According to DFT (PBEsol), tetragonal AsBaFe2P in #107 has a mean atomic volume of 18.0 Å³/atom.

At the GFN1-xTB (tight binding) level, orthorhombic AlAs4B3 in #44 shows a mean atomic volume of 15.2 Å³/atom.

At the r2SCAN+SOC level, rhombohedral ordered Zn0.5Hg0.5Te in #160 ((0001) plane strained biaxially by -1%) shows a mean atomic volume of 31.3 Å³/atom.

At the PBE+D3(BJ) level, NaAuTe in P63/mmc (+1% uniaxial strain along [0001]) shows a mean atomic volume of 25.4 Å³/atom. When unstrained NaAuTe (P63/mmc) is measured, the volume is 25.54 Å³/atom (diffraction).

According to DFT (PBEsol), rhombohedral Hf2MgO6Zn in #146 has a mean atomic volume of 11.4 Å³/atom.

At the DFT-LDA level, RuCoPt2Si8 in P2/m shows a mean atomic volume of 14.5 Å³/atom.

At the DFT (PBEsol) level, orthorhombic Hg2MgTe4Zn in #25 shows a mean atomic volume of 32.6 Å³/atom.

According to DFT (PBE), tetragonal GeNi2Pt2Si3 in #99 has a mean atomic volume of 13.8 Å³/atom.

According to DFT (PBE), monoclinic Ge2Ni3PtSi2 in #6 has a mean atomic volume of 13.8 Å³/atom.

According to MACE-MPA-0+D3(BJ) (machine-learned potential), monoclinic AsBr4Cu in #12 (under an applied pressure of 0.5 GPa) has a mean atomic volume of 25.5 Å³/atom.

At the MACE-MPA-0+D3(BJ) (machine-learned potential) level, orthorhombic Nb2Pd3Se8 in #55 ((010) plane strained biaxially by -1.2%) shows a mean atomic volume of 21.7 Å³/atom.

According to DFT (PBEsol), orthorhombic ordered Hf0.25Ti0.75O2 in #47 (uniaxially strained by +0.8% along [010]) has a mean atomic volume of 11.0 Å³/atom.

At the revPBE level, tetragonal Al2NiRu in #123 (under an applied pressure of 6 GPa) shows a mean atomic volume of 12.7 Å³/atom.

At the MACE-MPA-0 (machine-learned potential) level, BaAl2ZrO6 in R32 shows a mean atomic volume of 11.2 Å³/atom.

According to PBE+D3, InGaAlP3 in P3m1 has a mean atomic volume of 22.3 Å³/atom.

At the DFT (PBE) level, orthorhombic AlCoCuTi in #47 shows a mean atomic volume of 13.1 Å³/atom.

According to DFT (PBEsol), rock-salt HfC in Fm-3m (+0.5% biaxial strain in the (110) plane) has a mean atomic volume of 12.3 Å³/atom.

According to DFT-LDA, MgSiAs2 in Pna21 has a mean atomic volume of 23.0 Å³/atom.

According to SevenNet-l3i5 (machine-learned potential), rhombohedral F3Ga in #167 has a mean atomic volume of 12.5 Å³/atom. Experimentally, it has a volume of 11.77 Å³/atom (293 K, diffraction).

At the DFT (PBEsol) level, monoclinic NiPdSi2 in #4 shows a mean atomic volume of 12.6 Å³/atom.

At the DFT (PBE) level, rhombohedral PbSnTe2 in #166 shows a mean atomic volume of 33.9 Å³/atom.

At the DFT (PBEsol) level, RuSi in P63/mmc (started as NiAs type) shows a mean atomic volume of 14.0 Å³/atom.

According to DFT-LDA, calomel (ClHg) has a mean atomic volume of 25.1 Å³/atom. Experimentally, it has a volume of 27.35 Å³/atom (diffraction).

At the DFT (PBEsol) level, InGa2AlSb4 in R3m shows a mean atomic volume of 30.3 Å³/atom.

According to r2SCAN meta-GGA, trigonal BaGaGeH in #156 has a mean atomic volume of 21.5 Å³/atom.

According to rev-vdW-DF2, trigonal Ge2SbScTe5 in #156 ((0001) plane strained biaxially by -1%) has a mean atomic volume of 28.8 Å³/atom.

According to r2SCAN meta-GGA, tetragonal BiPPt2Sr in #107 has a mean atomic volume of 22.2 Å³/atom.

According to DFT (PBE), monoclinic FeLiO7P2 in #4 (FM spin arrangement) has a mean atomic volume of 12.3 Å³/atom. In experiments on FeLiO7P2 (P21), the volume is 11.60 Å³/atom (diffraction).

According to DFT (PBE), In2Al2As3P in Fmm2 has a mean atomic volume of 25.6 Å³/atom.

According to DFT (PBEsol), BaZrPt4 in F-43m has a mean atomic volume of 18.8 Å³/atom.

At the DFT (PBEsol) level, monoclinic HfO8Ti2Zr in #3 shows a mean atomic volume of 12.7 Å³/atom.

According to DFT (PBE), cubic GeS2 in #205 has a mean atomic volume of 18.4 Å³/atom. As measured, GeS2 (I-42d) has a volume of 22.88 Å³/atom (diffraction).